DFT (PBEsol) gives Au$_{2}$NiAg in F-43m a formation energy of 0.13 eV per atom. PBE0 gives La$_{2}$YLuO$_{6}$ in P3m1 a calculated band gap of 5.84 eV. DFT (PBE) predicts that Pb$_{3}$Hf$_{3}$N$_{8}$ in Imm2 (with the lattice vectors of Zr$_{3}$Hf$_{3}$N$_{8}$) has an elastic Debye temperature of 344.3 K. r2SCAN meta-GGA predicts that InAlPSb in R3m has a shear modulus (Hill average) of 32.95 GPa, a Young's modulus (Hill average) of 83.72 GPa, an elastic constant C11 of 111.4 GPa, an elastic constant C12 of 38.40 GPa and an elastic constant C13 of 31.61 GPa. GFN1-xTB (tight binding) predicts that WMoS2Se2 in P-6m2 (+2% biaxial strain in the (0001) plane) (remark: doubtful: it relaxed to a cell whose proportions differ from the given one's by over 8%) has an energy relative to the unstrained cell of 8.503 meV/atom and a mean in-plane stress, positive in tension of 3.627 GPa. DFT (PBEsol) gives PbSbAsO$_{6}$ in P-31c ((0001)-plane biaxial strain: +1.2%) a strain normal to the (0001) plane of -1.264 %. PET-MAD-S 1.6+D3(BJ) (machine-learned potential) predicts that Y$_{3}$Sc$_{2}$InN$_{6}$ in Pm has a volume of 13.1 Å³ per atom. PET-OMat-S (machine-learned potential) gives CdTiN$_{2}$ in R-3m ((0001)-plane biaxial strain: +0.8%) an energy relative to the unstrained cell of 1.962 meV/atom and a mean in-plane stress, positive in tension of 3.363 GPa. WC predicts that Ga$_{2}$SeS in P6$_{3}$mc has a calculated band gap of 1.08 eV. DFT (PBE) gives Ti2CN in C2/m a volume of 9.9 Å³ per atom. DFT (PBEsol) predicts that BaCaMg$_{4}$As$_{4}$ in P2/m ((001)-plane biaxial strain: -1.6%) (remark: doubtful) has a static dielectric constant of 16.1. MACE-MPA-0 (machine-learned potential) gives Ni4Zn in R-3m (-1.6% uniaxial strain along [0001]) an energy relative to the unstrained cell of 2.634 meV/atom and a uniaxial stress, positive in tension of -4.652 GPa. AM05 gives YInAl2O6 in R32 (on the lattice of LaYAl2O6) a calculated smallest direct gap of 2.080 eV. DFT (PBE) gives ScNbH$_{2}$ in Pmmm (+2.4% [100] uniaxial strain) (remark: without LO-TO splitting) a highest zone-center phonon of 1386 cm⁻¹. PET-OMAD-S+D3(BJ) (machine-learned potential) predicts that Sb$_{2}$SeTe$_{2}$ in C2/m (+1.5% equibiaxial strain in (001), other strain components zero) has an energy relative to the unstrained cell of 3.918 meV/atom and a mean in-plane stress, positive in tension of 1.420 GPa. WC gives Zr$_{2}$Ta$_{2}$WRe in C2/m a density of states within about 0.2 eV of the Fermi level of 0.614 states/eV per atom. HSE06@PBE gives InTe in P6$_{3}$/mmc a calculated smallest direct gap of 0.837 eV. In the lab, InTe (P63/mmc) shows a band gap of 1.8 eV (film, 2 layers, scanning tunnelling spectroscopy). DFT (PBE) gives Ga$_{2}$PAs in P3m1 (remark: doubtful) a static dielectric constant of 14.3. r2SCAN meta-GGA gives Ru$_{5}$Cu$_{2}$Al$_{7}$ in P4/mmm ((001)-plane biaxial strain: +2.4%) a strain normal to the (001) plane of -1.656 %. DFT-LDA predicts that Li$_{6}$F$_{5}$Br in P2/m (under an applied pressure of 6 GPa) (remark: doubtful) has a hole mass (harmonic mean over directions) of 0.540 m_e. DFT-LDA predicts that YSc$_{2}$N$_{3}$ in C2/m (+1.5% [010] uniaxial strain, lateral dimensions fixed) has a density of states within about 0.4 eV of the Fermi level of 0.044 states/eV per atom, an energy relative to the unstrained cell of 3.157 meV/atom and a uniaxial stress, positive in tension of 5.839 GPa. DFT (PBEsol) predicts that KLaSnTiO$_{6}$ in F-43m has a density of 5.850 g/cm³, a mean distance to the nearest neighbour of 2.120 Å and a lattice constant a of 7.938 Å. r2SCAN meta-GGA gives ZrNb$_{5}$C$_{6}$ in R32 (under an applied pressure of 3 GPa) a lattice constant a of 5.342 Å, a lattice constant c of 17.20 Å, a density of 7.357 g/cm³, a mean distance to the nearest neighbour of 2.226 Å and a mean distance from the Zr site to its 6 nearest neighbours of 2.353 Å. PET-OMat-S (machine-learned potential) predicts that Sb$_{3}$Al$_{3}$PAs$_{5}$ in P3m1 (remark: without LO-TO splitting) has a highest zone-center phonon of 362 cm⁻¹.